- BaSrO2 in R-3m: r²SCAN bulk modulus 83 GPa
- Al5Mg3Sr4 in P63/mmc, #194: r²SCAN+rVV10 volume 26.0 Å³/atom
- S8O (octasulfur monoxide) in Pca21, #29: r²SCAN+rVV10 volume 23.2 Å³/atom [expt.: volume 23.66 Å³/atom (diffraction)]
- GaInSe4Zn in I-4, #82: r²SCAN+rVV10 bulk modulus 42 GPa
- KNaZnAs2O7 in P21/c: r²SCAN magnetic moment 0.00 μB/atom
- FeSi-type chromium monosilicide, (100) slab: r²SCAN surface energy 1.91 J/m2
- Mg2N2Zn in I4/mmm, #139: r²SCAN formation energy -0.61 eV/atom
- Cu2InY2 in P4/mbm, #127, (110) slab: r²SCAN surface energy 1.33 J/m2
- inverse spinel NiFe2O4 in Imma, (013) surface: r²SCAN+U (remark: may be polar) surface energy 1.68 J/m2
- Cu2ZrSn in P63/mmc, interstitial F: r²SCAN binding energy of one added F atom 1.38 eV, volume that one added F atom takes up 8.1 Å³, change of the cell's net moment with one F atom added 0.00 μB
- LiO6Os2 in P321, #150: r²SCAN formation energy -1.35 eV/atom
- MoTi3V in C2/m, #12, (11-3) slab: r²SCAN surface energy 2.13 J/m2